Simulation summary

1. AlNb2Ru3 in #123, (110)-oriented surface, 8.7 Å thin film: r2SCAN theoretical electronic band gap 0.00 eV
2. astatine in #64, 2D sheet, 1L: PBEsol+D3(BJ) theoretical electronic band gap 0.69 eV
3. Al5NiSc3 in #189, (10-10)-oriented surface, 17.3 Å thin film: optB86b-vdW theoretical electronic band gap 0.00 eV
4. C4HfMoTi2 in #12, (010)-oriented surface, 4.6 Å thin film: r2SCAN theoretical electronic band gap 0.00 eV
5. TaW6 in #139, (100)-oriented surface, 4.8 Å thin film: HSE06 theoretical electronic band gap 0.00 eV
6. I3NbTe in #13: HSE06+D3(BJ) theoretical electronic band gap 1.24 eV
7. zircon-type lutetium orthovanadate, (100)-oriented surface, 7.0 Å thin film: HISS+SOC theoretical electronic band gap 5.51 eV [observed: bulk LuVO4 (I41/amd): band gap = 3.79 eV (normal-incidence reflectance maximum)]
8. FeNi2Rh in #139, (100)-oriented surface, 8.9 Å thin film: LDA theoretical electronic band gap 0.00 eV
9. CoPt4 in #166, (10-11)-oriented surface, 7.1 Å thin film: PBEsol theoretical electronic band gap 0.00 eV
10. GePb2Te3 in #12: LDA theoretical electronic band gap 0.36 eV
11. P2PdRb2 in #63, (100)-oriented surface, 13.0 Å thin film: HSEsol theoretical electronic band gap 1.05 eV
12. In2S2Se in #166, 2D sheet, 2 monolayers: HSEsol (remark: doubtful: the cells may differ in a second way, such as a distortion that only some of them made, so their differences needn't come from the stated change) theoretical electronic band gap 1.62 eV
13. MnPd4Al5 in P4/mmm, (101) surface, 11.8 Å film: PBEsol theoretical electronic band gap 0.00 eV
14. Fe2NbTi3 in #123, (110)-oriented surface, 6.2 Å thin film: PBEsol theoretical electronic band gap 0.00 eV
15. PdSe, (11-20) film, about 11 Å thick, with Te for the outermost Se: rev-vdW-DF2 theoretical electronic band gap 0.00 eV
16. FrLuS2 in P63/mmc: HSE06 theoretical electronic band gap 3.00 eV